Computed values

MS1 gives CoFe$_{2}$Sn (F$\bar{4}$3m) (remark: doubtful: it includes the strain energy of another functional's geometry) a heat of formation of -0.08 eV atom⁻¹. r2SCAN gives AuCuY$_{4}$Zn$_{2}$ (Pmm2) a heat of formation of -0.51 eV atom⁻¹. r2SCAN predicts that MnCu3Te2Se2 (Cmm2) has a heat of formation of -0.28 eV atom⁻¹. PBEsol predicts that LaSb (P4/mmm) has an electronic density of states near the Fermi level (within about 0.2 eV) of 0.871 states/eV per atom and an avg. Fermi velocity v$_{F}$ of 3.308 10⁵ m/s. r2SCAN+D3(BJ) predicts that C2Cl2FNS (P212121) (+2.4% biaxial strain in the (001) plane) has an average electron effective mass of 2.75 m_0. HSE12s+SOC predicts that ordered Hf$_{0.5}$Zr$_{0.5}$Co$_{2}$ (F$\bar{4}$3m) has an electronic density of states near the Fermi level (within about 0.2 eV) of 0.659 states/eV per atom. vdW-DF2 predicts that Cr$_{2}$PdSe$_{6}$ (P$\bar{3}$1m) (at 2 GPa) has an electronic density of states near the Fermi level (within about 0.2 eV) of 0.455 states/eV per atom, an electron spin polarization in an energy window around E$_{F}$ of 53.10 % and a highest spin magnetic moment among all atomic sites of 2.486 μB. r2SCAN predicts that SrCu3InS4 (Ama2) has a hole eff. mass (directional harmonic avg.) of 0.811 m_0 and a median optical transition energy of 5.176 eV. rigid-ion Morse (force field) gives orthoenstatite-type GeMgO$_{3}$ (-0.75% biaxial strain in the (001) plane) (remark: without LO-TO splitting) a highest-frequency Γ mode without LO–TO splitting of 1033 cm-1. Experimentally, unstrained GeMgO3 (Pbca) has a highest zone-centre phonon of 903 cm⁻¹ (powder, micro-Raman spectroscopy). CHGNet 0.3.0+D3(BJ) (machine-learned potential) predicts that urea (CH$_{4}$N$_{2}$O) (P$\bar{4}$2$_{1}$m) (remark: without LO-TO splitting) has a highest-frequency Γ mode without LO–TO splitting of 3438 cm-1. In the lab, CH4N2O (P-421m) shows a highest zone-centre phonon of 3453 cm⁻¹ (film, FTIR transmission). MS1 predicts that Ca$_{4}$LiSn$_{2}$ (R$\bar{3}$m) has a calculated band gap E$_{g}$ of 0.00 eV. r2SCAN gives Co$_{2}$Nb$_{3}$Rh (Cm) (at 6 GPa) a longest Rh–neighbour distance in the first coordination sphere of 2.882 angstrom and a change in cell volume of -2.569 %. RPA@r2SCAN gives C$_{4}$MoW$_{2}$Zr (C2/m) a heat of formation of -0.18 eV atom⁻¹. TASK predicts that GeI$_{2}$SeSr$_{4}$ (P2/m) has a median optical transition energy of 5.507 eV. LDA gives HfNi$_{4}$S$_{4}$ (I$\bar{4}$2m) an electronic density of states near the Fermi level (within about 0.2 eV) of 0.773 states/eV per atom. rVV10 gives C$_{6}$H$_{18}$Br$_{2}$N$_{2}$Pd (C2/m) a heat of formation of -0.31 eV atom⁻¹.